Simulation summary

Ruddlesden–Popper Ba₃Zr₂O₇, neutral V_O (site 2 of 3), pure-element reservoirs, 24-atom supercell by DFT-PBEsol -> defect formation energy 6.4 eV
Ti₃Ta₂Si₃ [Ama2, No. 40] by DFT (r2SCAN) -> near-Fermi-level density of states (DOS, window half-width ≈ 0.4 eV) 0.711 states/eV per atom
Pt₂STe(010) surface [P2₁/m, No. 11], 3.8 Å thick film by DFT-PBEsol -> E_vac − E_F 4.8 eV
zinc blende ZnSe(110) surface [F4̄3m, No. 216], 8.0 Å thick film by revPBE+D3(BJ) -> ionization potential 5.6 eV [experiment: ionisation energy 6.82 eV ((110) face)]
Mg₂AsI [R3m, No. 160], neutral V_As, 28-atom simulation cell by DFT (LDA) -> computed maximum bandgap in the neighbourhood of the Fermi energy 1.516 eV, computed energy gap between occupied and unoccupied states 0.000 eV
MgZn₃O₄ [P4̄3m, No. 215] by DFT-PBE -> G_VRH 42.12 GPa, isotropic Young's modulus in the Voigt–Reuss–Hill (VRH) scheme 113.6 GPa, E_mix (ref. ZnO and MgO, both F4̄3m) -9.046 meV/atom
Mn₂SSe(112̄0) surface [P3m1, No. 156], 8.0 Å thick film by DFT-PBEsol (remark: not the ground state; doubtful) -> near-Fermi-level density of states (DOS, window half-width ≈ 0.2 eV) 0.325 states/eV per atom, DOS spin polarization near E_F -20.85 %
ZrSeTe [P6̄m2, No. 187], Sb_Se, 1 out of 8 by PET-MAD-S 1.6 (machine-learned potential) (remark: doubtful: it includes the strain energy of another functional's geometry) -> substitution energy E_sub 1.8 eV
Cd2HfO4 [Pbam] by DFT-PBE -> E_form -2.1 eV/atom
SiS₂, (110) film, roughly 14 Å in thickness, outermost S sites occupied by Se by DFT-PBE -> electron affinity (EA) 4.2 eV
ZrNI [R-3m], sheet, 2 layers by optB88-vdW -> m_h* (harmonic average over directions) 0.520 m_0
Ga₈P₅N₃ [I4/mmm, No. 139] by DFT (LDA) -> near-Fermi-level density of states (DOS, window half-width ≈ 0.4 eV) 0.404 states/eV per atom